Simulation summary

Measurements on unstrained LiH (Fm-3m) find an electronic permittivity of 3.6 (low temperature) and a refractive index of 1.9847 (at 589.2 nm, 298 K, prism refraction). At the PBEsol+D3(BJ) level, NaCl-type lithium hydride (+0.8% uniaxial strain along [111]) shows a wavenumber of the lowest-lying optical phonon at the Brillouin zone centre (negative if imaginary) of 692.1 1/cm, a one-third of the trace of the high-frequency dielectric tensor of 4.855, an isotropically averaged refractive index n(λ → ∞) of 2.204 and a birefringence (ne − no) of -0.001.
According to r2SCAN+rVV10, triclinic Mo1 Se3 Te1 W1 in P1 (+1% uniaxial strain along [001]) has a maximum distance from Se to its first-shell neighbors of 2.548 Å and an average transverse strain of -0.191 %.
When CoSi2 (cubic, Fm-3m) at ambient pressure is measured, the density is 5 g/cm³. At the DFT (PBEsol) level, hexagonal cobalt disilicide in P6/mmm (at 4 GPa) shows a mass per unit volume of 5.374 g/cc, an avg. NN distance rNN of 2.393 Å and a shortest interatomic distance involving Co of 2.465 Å.
According to DFT (PBEsol), rhombohedral Li2 Nb1 O6 Ta1 in R3 (-2.25% biaxial strain in the (11-20) plane) has an energy relative to the unstrained structure of 10.12 meV per atom and a ⟨σ∥⟩ (tension positive) of -6.707 GPa.
At the PET-OMat-S (machine-learned potential) level, monoclinic Ag3 Ni3 Sn2 in Pm shows a mean atomic volume of 16.0 Å^3/atom.
According to PET-OMat-S (machine-learned potential), orthorhombic Fe3 Ni5 Pt4 in Amm2 (+1.5% biaxial strain in the (010) plane) has an energy relative to the unstrained structure of 6.081 meV per atom and a ⟨σ∥⟩ (tension positive) of 4.978 GPa.
At the DFT (PBE) level, FeNbS4 in P-6m2 (no spin) shows a D(E) averaged from about 0.2 eV below to about 0.2 eV above EF of 0.897 states/eV per atom.
According to HSE06+D3(BJ), monoclinic Cl1 I3 Li4 in Cm (at 0.5 GPa) has a computed band-gap energy of 5.29 eV.
According to rev-vdW-DF2, TaGe in P63/mmc has a computed band-gap energy of 0.00 eV.
According to DFT-LDA, trigonal Ag1 Cu1 In1 Sn1 in P3m1 (+1% biaxial strain in the (10-10) plane) has a D(E) averaged from about 0.2 eV below to about 0.2 eV above EF of 0.370 states/eV per atom, a mean Fermi velocity ⟨vF⟩ of 9.804 10⁵ m/s, an energy relative to the unstrained structure of 1.225 meV per atom and a ⟨σ∥⟩ (tension positive) of 1.180 GPa.
At the r2SCAN meta-GGA level, orthorhombic Hf1 O9 Pb3 Sn2 in Cmmm shows a mass per unit volume of 9.527 g/cc, an avg. NN distance rNN of 2.188 Å, a length of lattice vector a of 5.781 Å, a length of lattice vector b of 17.36 Å, a unit cell dimension c of 4.105 Å and an average Sn-site bond length (6 nearest neighbors) of 2.044 Å.
At the MACE-MPA-0 (machine-learned potential) level, trigonal Mg1 O2 Zn1 in P3m1 (at 10 GPa) shows a mean atomic volume of 11.5 Å^3/atom.